Calculated properties

## Fe6PtNi [P4/mmm]
MACE-MPA-0 (machine-learned potential) results
volume: 12 Å3/atom

## PbHgSeTe [R3m]
GGA-PBEsol results
volume: 28 Å3/atom

## SnZn4S5 [R3m]
GGA-PBE results
volume: 21 Å3/atom

## Pt3Al [Pm-3m], -0.8% biaxial strain in the (001) plane
MEAM (force field) results
volume: 14 Å3/atom

## TaCr2 [P63/mmc], -1.2% biaxial strain in the (11-20) plane
PET-OMAD-S (machine-learned potential) results
volume: 13 Å3/atom
experiment: unstrained TaCr2 (P63/mmc): volume 14.11 Å³/atom (diffraction)

## 2H-SnS$_{2}$, under biaxial strain of -2.4% in the (0001) plane
PBE+D3 results
volume: 23 Å3/atom

## ordered Mo$_{0.875}$W$_{0.125}$ [Im-3m], ε_[001] = -3%, uniaxial
MACE-MPA-0 (machine-learned potential) results
volume: 16 Å3/atom

## Gd$_{3}$Hg$_{6}$Ge$_{5}$ [Pmmn]
PBE+U results
volume: 24 Å3/atom

## LaAuAl$_{3}$ [I4mm], under 3 GPa
MACE-MPA-0 (machine-learned potential) results
volume: 20 Å3/atom

## NiAs-type BaO [P63/mmc], -2.4% uniaxial strain along [1-100]
rigid-ion Morse (force field) results
volume: 21 Å3/atom

## InGa$_{5}$P$_{3}$As$_{3}$ [P3m1], under 3 GPa
GGA-PBE results
volume: 22 Å3/atom

## R8 Si [R-3], under biaxial strain of +2% in the (0001) plane
spline MEAM (force field) results
remark: doubtful: this method may have relaxed the cell to another structure than the given one
volume: 18 Å3/atom
experiment: unstrained Si (Fd-3m): volume 20.02 Å³/atom (300 K, diffraction)

## Al$_{2}$PN [P-4m2]
GGA-PBE results
volume: 15 Å3/atom

## EuRuAl$_{3}$ [P4/mmm]
PBE+U results
volume: 19 Å3/atom

## fcc Sb
LAK results
volume: 29 Å3/atom
experiment: volume 24.49 Å³/atom (diffraction)

## ordered Sn$_{0.5}$Si$_{0.5}$C [P3m1], ε_[0001] = -3%, uniaxial
PET-MAD-S 1.6+D3(BJ) (machine-learned potential) results
volume: 13 Å3/atom

## In$_{2}$AlGaAs$_{4}$ [Pm], ε_[100] = +1.5%, uniaxial
SevenNet-l3i5 (machine-learned potential) results
volume: 27 Å3/atom

## VO [R-3m], ε_[0001] = -1%, uniaxial
GGA-PBE results
volume: 10 Å3/atom
experiment: unstrained VO (Fm-3m): volume 8.57 Å³/atom (diffraction)

## Mg3PSb [Pmm2]
GGA-PBEsol results
volume: 25 Å3/atom

## GeO$_{2}$ [Pccn]
PET-OMat-S+D3(BJ) (machine-learned potential) results
volume: 16 Å3/atom
experiment: GeO2 (P42/mnm): volume 9.26 Å³/atom (diffraction)

## HgMn$_{3}$S$_{4}$ [P-3m1], under 1.5 GPa
GGA-PBE results
volume: 17 Å3/atom

## trirutile-type Al$_{2}$TeO$_{6}$
MACE-MPA-0 (machine-learned potential) results
volume: 10 Å3/atom

## Cs2ZrI6 [Fm-3m], +1.6% biaxial strain in the (001) plane
GGA-PBEsol results
volume: 43 Å3/atom

## ordered W$_{0.625}$Mo$_{0.375}$ [R32]
AM05 results
volume: 16 Å3/atom

## Fe$_{2}$ZrSi$_{2}$ [I4/mmm], under biaxial strain of -1.2% in the (001) plane
rev-vdW-DF2 results
volume: 14 Å3/atom

## Ta$_{3}$VO$_{10}$ [Pm]
GGA-PBEsol results
volume: 13 Å3/atom

## Na$_{2}$MnGeS$_{4}$ [I-42m], under biaxial strain of -3.6% in the (110) plane
GGA-PBEsol results
volume: 19 Å3/atom

## TiMn$_{2}$ [P6$_{3}$/mmc], ε_[1-100] = -3%, uniaxial
GGA-PBEsol results
volume: 12 Å3/atom
experiment: unstrained TiMn2 (P63/mmc): volume 13.38 Å³/atom (diffraction)

## In$_{3}$PAsSb [Imm2]
GGA-PBE results
volume: 30 Å3/atom

## ordered Si$_{0.5}$Sn$_{0.5}$ [P3m1], under biaxial strain of -1.5% in the (0001) plane
GFN1-xTB (tight binding) results
volume: 27 Å3/atom

## VPt$_{2}$Si$_{3}$ [Pmc2$_{1}$]
r²SCAN results
volume: 14 Å3/atom

## Al$_{2}$Cu [C2/m]
GGA-PBE results
volume: 15 Å3/atom
experiment: Al2Cu (I4/mcm): volume 14.96 Å³/atom (diffraction)